WSSe (space group R3m) | DFT-PBE | computed band gap: 0.8 eV; vs measured: WSSe (R3m): optical gap = 1.77 eV (film, 1 layer, 295 K, micro-photoluminescence peak)
rock-salt TlBr (space group Fm-3m) | DFT-PBE | bulk modulus: 17 GPa; vs measured: TlBr (Pm-3m): bulk modulus = 22.4 GPa
ordered Al₀.₂₅In₀.₇₅ (space group Pm3̄m, #221) | DFT-PBEsol (remark: without LO-TO splitting) | top optical phonon: 145 cm-1
HfPtS4, sheet | HSE03 | electron affinity: 4.9 eV
MgLa₆Al (space group P4/mmm, #123) | DFT-r2SCAN | density of states within about 0.2 eV of the Fermi level: 1.259 states/eV per atom
zinc sulfate (space group F4̄3m, #216) | DFT-PBE | computed band gap: 4.2 eV
Pb₂ZrSnO₆ (space group P4/mmm, #123) | vdW-DF-cx | mean electron mass: 0.26 m_e
Al2GaN3 (space group I4/mmm) | PET-OMat-S (machine-learned potential) | bulk modulus: 251 GPa
WMo₂ReSe₈ (space group P6̄m2, #187), -1% biaxial strain in the (0001) plane | PBE+D3(BJ) | lattice constant a: 3.235 Å | lattice constant c: 25.48 Å | density: 8.583 g/cm³ | mean distance to the nearest neighbour: 2.523 Å | shortest distance from W to its first shell of neighbours: 2.527 Å | longest distance from W to its first shell of neighbours: 2.527 Å
Fe₂CoPd (space group P4/mmm, #123), -1.5% biaxial strain in the (001) plane, other dimensions held | EAM (force field) | energy relative to the unstrained cell: 6.296 meV/atom | mean in-plane stress, positive in tension: -5.610 GPa
TaW₂CN₂ (space group P3m1, #156) | MACE-MPA-0 (machine-learned potential) | energy of formation: -0.3 eV/atom
FeCoPdNi (space group Pmmm, #47) | DFT-PBE | density of states within about 0.2 eV of the Fermi level: 0.734 states/eV per atom | mean Fermi velocity: 3.551 10⁵ m/s | spin polarisation near the Fermi level: -60.27 % | largest spin moment on one atom: 2.940 μB
MoReS6 (space group P4/m) | DFT-PBE | energy of formation: -0.2 eV/atom
MgZn₄CuO₆ (space group P3m1, #156) | DFT-PBE | density of states within about 0.4 eV of the Fermi level: 0.243 states/eV per atom | spin polarisation near the Fermi level: -32.78 % | largest spin moment on one atom: 0.310 μB
CdHgSeTe (space group Pmm2, #25) | PET-OMat-S (machine-learned potential) (remark: without LO-TO splitting) | top optical phonon: 156 cm-1
L12 ScIr₃ | DFT-PBE | lowest optical phonon at the zone centre (negative if imaginary): 119.1 cm⁻¹
Ta2PdCoSi4 (space group Pm), at 3 GPa | DFT-r2SCAN | density of states within about 0.2 eV of the Fermi level: 0.458 states/eV per atom
phosphorus triiodide (space group R3̄, #148), -1.5% uniaxial strain along [1-100], other dimensions held | rev-vdW-DF2 | computed smallest direct gap: 2.000 eV
RuWN₂ (space group P3m1, #156) | PET-OMat-S (machine-learned potential) | volume: 12 Å³/atom
Ti4CrN5 (space group Immm) | DFT-PBEsol | volume: 9 Å³/atom
Co₄OF₆ (space group Ccce, #68) | PBE+U | largest spin moment on one atom: 2.770 μB
NiBNP (space group P-6m2) | rev-vdW-DF2 | density: 3.472 g/cm³ | mean distance to the nearest neighbour: 1.818 Å | lattice constant a: 3.148 Å | lattice constant c: 6.378 Å | mean distance from the Ni site to its 3 nearest neighbours: 1.818 Å
Cr2AuO4 (space group Fd-3m) | DFT-r2SCAN | largest spin moment on one atom: 2.830 μB
SbBN₂ (space group P6̄m2, #187), on the lattice of AlBN2 | DFT (LDA) | density of states within about 0.2 eV of the Fermi level: 0.401 states/eV per atom